First-principles data

When neutral In on the Bi site (InBi) in a sheet of BiInSe3 (35-atom cell, from the pure elements) is calculated with r²SCAN (remark: doubtful: it includes the strain energy of another functional's geometry), the formation energy is -0.6 eV.

When Mo9B5P (No. 65) (close pair) is calculated with GGA-PBE, the DOS near EF (about ±0.4 eV) is 0.586 states/eV per atom and the pair interaction energy (negative = attractive) is -0.032 eV.

When the (11-20) surface of hexagonal FeTe (P63/mmc) (8.0 Å film) is calculated with GGA-PBEsol, the average nearest-neighbor distance is 2.501 angstrom, the film thickness measured between the outermost atomic centers is 6.232 angstrom and the closest atom–atom distance is 2.485 angstrom.

When GaAs (F-43m) is measured, the longitudinal speed of sound is 5.12 km/s, the transverse speed of sound is 3.35 km/s (single crystal, 300 K, piezoelectrically active shear mode) and the Debye temperature is 355 K (zincblende). We ran GGA-PBEsol on zinc blende GaAs and found that its isotropic aggregate VP is 4.886 km s⁻¹, its transverse sound velocity vt of the polycrystalline aggregate is 2.847 km s⁻¹ and its θD from elastic constants is 332.1 K.

We ran revPBE on the (110) surface of CuAl (No. 123) (10.3 Å film) and found that its DOS near EF (about ±0.2 eV) is 0.377 states/eV per atom.

When a neutral I vacancy (VI) in tetragonal scheelite KO4I (24-atom cell) is calculated with revPBE+D3(BJ) (remark: doubtful: the moment doesn't fit the electron count, so bands are partly filled on this k-mesh), the total spin moment per cell is 3.232 μB and the highest spin moment of any atom is 0.865 μB.

Measurements on BaSnF4 (P4/nmm) find a = 4.352 Å (298 K, neutron powder diffraction) and a density of 5.15 g/cm³ (tetragonal, X-ray density). We ran PBE+D3(BJ) on t-BaSnF4 and found that its lattice constant a is 4.395 angstrom, its cell parameter along the c axis is 10.87 angstrom, its D_calc is 5.249 g/cc, its average nearest-neighbor distance is 2.343 angstrom and its mean spacing of neighbouring layers is 10.87 angstrom.

We ran GGA-PBEsol on Ru3Ni (No. 47) and found that its enthalpy of formation is 0.1 eV/atom.

When the (10-11) surface of ilmenite-type NaNbO3 (R-3) (8.9 Å film) is calculated with GGA-PBE, the E_vac − E_CBM is 2.6 eV.

Experimentally, GaN (P63mc) has a volume of 11.52 Å³/atom (diffraction). We ran GGA-PBE on wurtzite GaN and found that its V/N is 12 Å³/atom.

When ordered TiGe0.5Si1.5 (No. 5) is calculated with GGA-PBE, the V/N is 15 Å³/atom.

When a neutral Ti-on-Sr antisite in cubic SrTiO3 (Pm-3m) (35-atom cell, from the pure elements) is calculated with GGA-PBE (remark: doubtful: it includes the strain energy of another functional's geometry), the formation energy is 4.5 eV.

When ScGeBiTe4 (No. 160) is calculated with vdW-DF-cx, the calculated VBM–CBM gap is 0.6 eV.

When a neutral Te vacancy (VTe) (site 3 of 4) in trigonal GeSb4Te7 (36-atom cell) is calculated with HSE06@PBE, the calculated E_gap (HOMO-LUMO) is 0.183 eV.

We ran r2SCAN+D3(BJ) on P at the S position (PS) (site 1 of 3) in TaMoS3Se (No. 156) (1 in 12) and found that its lattice constant a is 3.287 angstrom, its cell parameter along the c axis is 12.38 angstrom, its average distance from the impurity site to the 3 nearest atoms is 2.441 angstrom and its change in average atomic volume is 0.127 %.

Experiment gives InGaO3 (β-Ga2O3 type, C2/m) a band gap of 3.3 eV (approximate). When InGaO3 (R32) is calculated with GGA-PBEsol, the calculated VBM–CBM gap is 1.7 eV.

We ran r²SCAN on the (001) surface of Pd4S (P-421c) (5.5 Å film) and found that its average nearest-neighbor distance is 2.270 angstrom, its film thickness measured between the outermost atomic centers is 4.927 angstrom and its closest atom–atom distance is 2.250 angstrom.

We ran GGA-PBE on a neutral N vacancy (VN) (site 2 of 8) in ordered Ge2Sn0.5Si0.5N4 (No. 1) (28-atom cell) (remark: doubtful) and found that its total spin moment per cell is 0.481 μB and its highest spin moment of any atom is 0.043 μB.

When the (110) surface of ordered Sr0.5Ca0.5 (No. 123) (17.3 Å film) is calculated with HSE, the WF is 2.6 eV.

We ran r2SCAN0 on Cs2MnTe2 (C2/c) and found that its calculated largest eigenvalue gap in the neighborhood of the Fermi level is 4.003 eV, its calculated E_gap (HOMO-LUMO) is 4.003 eV and its highest spin moment of any atom is 4.503 μB.

When TiNbSi4 (P21/m) is calculated with DFT-LDA, the DOS near EF (about ±0.4 eV) is 0.414 states/eV per atom.

We ran PW91 on MgZn2S2Se (P3m1) (under +1.5% of biaxial strain in the (0001) plane (on the ordered crystal's own axes)) and found that its calculated largest eigenvalue gap in the neighborhood of the Fermi level is 1.545 eV and its calculated E_gap (HOMO-LUMO) is 1.545 eV.

When Mg4I5Br3 (Cm) is calculated with PBE+D3 (remark: doubtful: it includes the strain energy of another functional's geometry), the enthalpy of formation is -1.5 eV/atom.

As measured, MnZn3 (Pm-3m) has a volume of 14.38 Å³/atom (diffraction). We ran GGA-PBE on L12 MnZn3 (No. 221) (remark: not the ground state) and found that its V/N is 14 Å³/atom.

When a sheet of GeTiO3 (No. 148) (2 layers) is calculated with HSE, the E_vac − E_CBM is 3.5 eV.

We ran PBE+D3(BJ) on Se substituting for Cl (site 1 of 2) in Na4Cl3Br (Immm) (under -0.75% of biaxial strain in the (100) plane, 16.7% Se) and found that its total spin moment per cell is 1 μB and its highest spin moment of any atom is 0.479 μB.

When the (110) surface of Fe2CoNi (No. 123) (6.2 Å film) is calculated with GGA-PBE, the magnetization M is 2.1 μ_B/atom.

We ran GGA-PBEsol on a neutral S vacancy in CrNb3S6 (P6322) (40-atom cell, from the pure elements) and found that its formation energy is 3.7 eV.

In the lab, GaTe (P63/mmc) shows a smallest direct gap of 1.45 eV (film, optical transmission). When a sheet of hexagonal GaTe (No. 194) (2 layers) is calculated with PBE+D3(BJ), the calculated direct gap Eg,dir is 1.353 eV.

We ran LAK on LiFe6Ge4 (No. 166) (remark: doubtful: it includes the strain energy of another functional's geometry) and found that its enthalpy of formation is 0.1 eV/atom.

We ran PBE+D3(BJ) on neutral Se on the Te site (SeTe) in ordered AlTe0.5Se0.5 (No. 160) (52-atom cell, from the pure elements) and found that its formation energy is -0.9 eV.

When a neutral B vacancy (Vac_{B}) in AlB2-type VB2 (24-atom cell, B-rich) is calculated with PET-OMAD-S (machine-learned potential), the formation energy is 1.0 eV.